Calculated properties

## cubic perovskite SrNbO3 (Pm-3m), -0.5% biaxial strain in the (001) plane
PET-MAD-S 1.6 (machine-learned potential) results
V/N: 13.1 Å³ per atom
experiment: unstrained SrNbO3 (Pnma): volume = 13.07 Å³/atom (diffraction)

## Co₃Ni₃PdZn (P4mm), -0.5% biaxial strain parallel to (110)
CHGNet 0.3.0 (machine-learned potential) results
strain energy per atom: 0.273 meV per atom
average in-plane stress (σxx + σyy)/2 (tensile > 0): -0.704 GPa

## ordered Ta₀.₅Nb₀.₅O₂ (Cmmm), under 5 GPa
GGA-PBEsol results
V/N: 11.5 Å³ per atom

## GeSi7 (Pmm2)
GGA-PBEsol results
hole effective mass (harmonic mean over directions): 0.205 m0

## LaLuO₃ (C2/m), -1% strain applied along the [100] axis
GGA-PBEsol results
average electron effective mass: 1.19 m0

## ordered GeS₀.₅Se₀.₅ (Pmc2₁), -1.5% biaxial strain parallel to (001)
LDA results
V/N: 20.4 Å³ per atom

## HfWO₅ (I4mm)
r²SCAN results
calculated minimum direct band gap: 1.840 eV

## HfWCo₂Si₂ (Pmc2₁)
GGA-PBEsol results
remark: doubtful: it includes the strain energy of another functional's geometry
heat of formation: -0.71 eV atom⁻¹